{"formula": "Sb2Te3", "sg": "R-3m", "case": "-3% biaxial strain in the (0001) plane", "xc": "MACE-MPA-0+D3(BJ) (machine-learned potential)", "strain energy per atom [meV per atom]": 9.409, "average of the two in-plane principal stresses (tension taken as positive) [GPa]": -1.664}
{"formula": "Al2 As1 P1", "sg": "R3m", "xc": "PBEsol", "harmonic mean of the directional hole effective masses [m_0]": 0.278, "shear modulus (VRH average) [GPa]": 42.51, "E_Hill [GPa]": 108.2, "elastic tensor component C11 [GPa]": 144.3, "elastic tensor component C12 [GPa]": 51.22}
{"formula": "Ge2 Si4 V1 W2", "sg": "C2/m", "xc": "WC", "D(E) averaged from about 0.2 eV below to about 0.2 eV above E_F [states/eV per atom]": 0.320}
{"formula": "Sc3InN4", "sg": "Cmmm", "case": "-1% uniaxial strain along [001]", "xc": "HSEsol", "calculated minimum vertical band gap [eV]": 1.788}
{"formula": "KYZr2O6", "sg": "P4/mmm", "xc": "WC", "electron effective mass [m_0]": 0.50}
{"formula": "Ge2 Si1", "sg": "I4/mmm", "xc": "PBE", "D(E) averaged from about 0.2 eV below to about 0.2 eV above E_F [states/eV per atom]": 0.437, "⟨v_F⟩ [10⁵ m/s]": 11.19, "total-energy difference E − E_Pm [meV per atom]": 387.5}
{"formula": "Mg1 O4 Zn3", "sg": "Pm", "case": "under +4.5% shear between [100] and [001]", "lab value": "Mg1 O4 Zn3 (alloy, P63mc): band gap 3.83 eV (film, optical absorption)", "xc": "HSE06@PBE", "calculated minimum vertical band gap [eV]": 2.990}
{"formula": "cubic SrTiO3", "sg": "Pm-3m", "case": "at 4 GPa", "lab value": "SrTiO3 (cubic perovskite, Pm-3m) at ambient pressure: band gap 3.25 eV", "xc": "PBE0", "calculated band-gap energy [eV]": 4.07}
{"formula": "As1 Ga2 Sb1", "sg": "Pmm2", "case": "(001) in-plane biaxial strain of +1%", "xc": "CHGNet 0.3.0 (machine-learned potential)", "V/N [A^3/atom]": 26.8}
{"formula": "F2 Fe2 O1 S2 Sr2", "sg": "I4/mmm", "case": "FM", "lab value": "F2 Fe2 O1 S2 Sr2 (I4/mmm): a = 4.04, c = 17.998 Å (293 K, X-ray diffraction)", "xc": "PBE", "lattice parameter along the a axis [Å]": 4.029, "cell parameter along the c axis [Å]": 18.27, "calculated density [g/cm³]": 4.536, "avg. NN distance r_NN [Å]": 2.359}
{"formula": "Ga2 N5 Sc2 Y1", "sg": "Imm2", "case": "+0.8% axial strain in the [001] direction", "xc": "LDA", "electron effective mass [m_0]": 0.29}
{"formula": "Mo1 S4 Zr1", "sg": "P2/m", "xc": "LDA", "D(E) averaged from about 0.2 eV below to about 0.2 eV above E_F [states/eV per atom]": 0.613}
{"formula": "SrCaFe2O6", "sg": "P4/mmm", "xc": "LAK", "largest local spin magnetic moment μ_spin [Bohr magnetons]": 3.502}
{"formula": "Ge2 Si3 Sn1", "sg": "Imm2", "case": "-2.4% axial strain in the [100] direction", "xc": "PBEsol", "V/N [A^3/atom]": 22.8}
{"formula": "Br1 Cs1 F2 Tl1", "sg": "Imm2", "xc": "GLLB-SC", "calculated minimum vertical band gap [eV]": 3.949}
{"formula": "GdGa3O6", "sg": "R3", "xc": "PBE", "remark": "doubtful", "harmonic mean of the directional hole effective masses [m_0]": 3.142}
{"formula": "zirconium diselenide", "sg": "Pca21", "xc": "GFN1-xTB (tight binding)", "total-energy difference E − E_P21/c [meV per atom]": 1.74}
{"formula": "Ba2 In2 Mn1 O6", "sg": "I4/mmm", "xc": "PBE", "magnetization M [μ_B/atom]": 0.37}
{"formula": "Al3 N4 Sc1", "sg": "Cm", "xc": "MACE-MPA-0 (machine-learned potential)", "V/N [A^3/atom]": 11.6}
{"formula": "I6 Pb1 Sn1", "sg": "R3", "case": "-2.4% axial strain in the [11-20] direction", "xc": "PBE0@PBE", "calculated band-gap energy [eV]": 1.99}
{"formula": "Ge1 N2 O1 Si1", "sg": "P21", "xc": "rSCAN", "electron effective mass [m_0]": 0.42}
{"formula": "PZT 50/50", "sg": "I4/m", "xc": "PBEsol", "remark": "doubtful", "electron effective mass [m_0]": 0.78}
{"formula": "Fe3 Ni3 Pt2", "sg": "P4mm", "xc": "LDA", "V/N [A^3/atom]": 11.7}
{"formula": "S4 Sn1 Zr1", "sg": "P2/m", "case": "-1% axial strain in the [001] direction", "xc": "PET-OMAD-S+D3(BJ) (machine-learned potential)", "V/N [A^3/atom]": 20.8}
{"formula": "Nb1 S4 Ta1", "sg": "P-6m2", "case": "(0001) in-plane biaxial strain of +1.6%", "xc": "rVV10", "relative change in the (0001) interplanar spacing [%]": -0.828}
{"formula": "Cd1 O10 Sn4 Zn1", "sg": "Amm2", "xc": "MACE-MPA-0 (machine-learned potential)", "remark": "without LO-TO splitting", "highest optical phonon frequency at Γ [cm^-1]": 689}
{"formula": "titanium orthosilicate", "sg": "F-43m", "xc": "PBE", "shear modulus (VRH average) [GPa]": 25.51, "E_Hill [GPa]": 71.10, "elastic tensor component C11 [GPa]": 133.8, "elastic tensor component C12 [GPa]": 100.3, "elastic tensor component C44 [GPa]": 33.83}
{"formula": "S1 Se2 Zn3", "sg": "Imm2", "xc": "PBE0@PBE", "calculated minimum vertical band gap [eV]": 3.333}
{"formula": "Cu1 Ti1", "sg": "R-3m", "xc": "LAK", "D(E) averaged from about 0.2 eV below to about 0.2 eV above E_F [states/eV per atom]": 1.090, "⟨v_F⟩ [10⁵ m/s]": 3.672}
{"formula": "C2 Ge2 Pb1 Si3", "sg": "Cmm2", "xc": "r2SCAN", "V/N [A^3/atom]": 16.8}
{"formula": "Co1 Ir2 Ni1 Si4", "sg": "Pm", "xc": "PBE", "D(E) averaged from about 0.2 eV below to about 0.2 eV above E_F [states/eV per atom]": 0.305}
{"formula": "HfTiZr2O8", "sg": "I-42m", "case": "+1.5% uniaxial strain along [001]", "xc": "r2SCAN", "electron effective mass [m_0]": 3.00}